Calculated properties

Ni₂Si (010) surface (Pmmn, orthorhombic), 5.6 Å film; MGGAC; electronic density of states near the Fermi level (within about 0.2 eV) 0.616 states/eV per atom
Ti₂WZr₂C₅ (R3̄m, rhombohedral), P(C) center (next to 6 Ti), 1 in 20; r²SCAN; unit cell dimension a 3.196 Å; unit-cell parameter c 39.09 Å; mean distance between the dopant and its 6 nearest neighbours 2.346 Å; per-atom volume change ΔV/V_0 2.162 %
Ti9NbZn2 (P4/mmm); GGA-PBEsol; electronic density of states near the Fermi level (within about 0.4 eV) 1.306 states/eV per atom
AlAgS₂ (P3m1, trigonal), Te(S) center (4-fold site), 5.56% Te; HSE12; calculated largest gap near E_F 2.692 eV; calculated E_LUMO − E_HOMO 2.692 eV; vs experiment: undoped AlAgS2 (I-42d): band gap = 3.13 eV (single crystal, room-temperature gap)